r2SCAN run on cobalt sulfate (space group Cmcm), biaxial ε∥ = +1.2%, (100) plane finished: largest S–ligand distance in the first coordination shell = 1.497 angstrom, (100) out-of-plane strain = -0.708 %
PBEsol run on manganese(III) oxide (space group R-3c), without spin polarization finished: energy referenced to the solution from a ferromagnetic initial guess = 335.7 meV per Mn atom
MACE-MPA-0 (machine-learned potential) run on Fe₃CoPdNi (space group Amm2), +1.5% uniaxial strain parallel to [001] finished: strain energy = 0.662 meV per atom, uniaxial stress (tension positive) = 1.174 GPa
PBE run on CoNiCu (space group P3m1), -1% uniaxial strain parallel to [1-100] finished: mean lateral strain ε_lat = 0.313 %
SCAN run on Sn₂GeSiO₈ (space group Pm) (remark: doubtful: it includes the strain energy of another functional's geometry) finished: formation energy = -2.07 eV atom⁻¹
GFN1-xTB (tight binding) run on ordered Sn₀.₂₅Si₀.₂₅Ge₀.₅ (space group I-42d), biaxial ε∥ = -3%, (001) plane finished: strain energy = 14.80 meV per atom, mean biaxial stress (tension positive) = -3.217 GPa
PBEsol run on ordered Sn₀.₂₅Si₀.₇₅O₂ (space group P2/m), biaxial ε∥ = -1.6%, (001) plane finished: hole effective mass (harmonic mean over directions) = 1.422 m0, strain energy = 6.369 meV per atom, mean biaxial stress (tension positive) = -6.896 GPa
PBE run on Cd₂AlO₄ (space group Fd-3m) (remark: doubtful) finished: density of states within about 0.4 eV of the Fermi energy = 0.586 states/eV per atom
HSE06@PBE run on hafnium diselenide (space group P4₂/nmc) finished: calculated Eg^dir = 1.065 eV; vs experiment: HfSe2 (1T, P-3m1): smallest direct gap 2.02 eV (reflectivity)
rSCAN run on gallium arsenide, biaxial ε∥ = +1.5%, (001) plane finished: V/N = 23.3 Å³ per atom; vs experiment: unstrained GaAs (F-43m): volume 22.59 Å³/atom (diffraction)
PBE run on ordered Ge₀.₁₂₅Si₀.₈₇₅ (space group P-43m), biaxial ε∥ = -3.6%, (001) plane finished: V/N = 19.9 Å³ per atom
PBE run on FePtAuNi (space group Pmmm), at 4 GPa finished: V/N = 13.9 Å³ per atom